First-principles data

Formula; Space group; System; experiment; Theory; Remark; Result
Ag2CdSiS4; Pmn21; O substituting for S (site 1 of 3), 1 in 16; undoped Ag2CdSiS4 (Pmn21): band gap 2.56 eV (powder, diffuse reflectance); r2SCAN+D3(BJ); -; "calculated maximum gap around the Fermi energy 1.321 eV; calculated highest occupied to lowest unoccupied eigenvalue gap 1.321 eV"
Mg2CuInSe4 (magnesium copper indium selenide); #8; Sn incorporated on the In sublattice, 1 in every 6 substituted; -; HSE06; doubtful: the moment doesn't fit the electron count, so bands are partly filled on this k-mesh; "calculated maximum gap around the Fermi energy 0.377 eV; calculated highest occupied to lowest unoccupied eigenvalue gap 0.000 eV; total spin moment ms of the cell 0.750 Bohr magnetons; maximum local spin moment 0.129 Bohr magnetons"
Cs2PtSSe; Imm2; Rb substituting for Cs, 6.25% Rb; -; HISS+SOC; -; "calculated maximum gap around the Fermi energy 2.664 eV; calculated highest occupied to lowest unoccupied eigenvalue gap 2.664 eV"
Cu2O; Pn-3m; -; band gap 2.0 eV (0 K); HSE06; -; "calculated maximum gap around the Fermi energy 2.042 eV; calculated highest occupied to lowest unoccupied eigenvalue gap 2.042 eV"
fluorite CaF2; -; Nb incorporated on the Ca sublattice, 12.5% Nb doping; undoped CaF2 (Fm-3m): band gap 12.6 eV; HSE06; -; calculated maximum gap around the Fermi energy 6.731 eV
ordered Cd0.875Zn0.125Se; #8; -; -; HSE06; -; "calculated maximum gap around the Fermi energy 1.565 eV; calculated highest occupied to lowest unoccupied eigenvalue gap 1.565 eV"
Zn3S2Se; P63mc; -; -; HSE06; -; "calculated maximum gap around the Fermi energy 2.786 eV; calculated highest occupied to lowest unoccupied eigenvalue gap 2.786 eV"
ScSbSe2Te; #1; Cl incorporated on the Te sublattice (next to 2 Sb and 1 Sc), 1 in every 6 substituted; -; HSE06+D3(BJ); doubtful; calculated maximum gap around the Fermi energy 0.503 eV
YGaAl6N8 (yttrium gallium aluminum nitride); #111; neutral Ga-on-Al antisite (site 1 of 3), cell size N_atoms = 32; -; r2SCAN; -; "calculated maximum gap around the Fermi energy 3.252 eV; calculated highest occupied to lowest unoccupied eigenvalue gap 3.252 eV"
Hg2Zn3S4Se; #8; -; -; HSE06; -; "calculated maximum gap around the Fermi energy 1.637 eV; calculated highest occupied to lowest unoccupied eigenvalue gap 1.637 eV"
Ba2LaRuO6 (barium lanthanum ruthenium oxide); #148; F incorporated on the O sublattice, 1 in every 18 substituted; -; HISS; "not the ground state; doubtful"; calculated maximum gap around the Fermi energy 1.069 eV
Hg2Zn4SeTe5; P3m1; -; -; r2SCAN; -; "calculated maximum gap around the Fermi energy 0.217 eV; calculated highest occupied to lowest unoccupied eigenvalue gap 0.217 eV"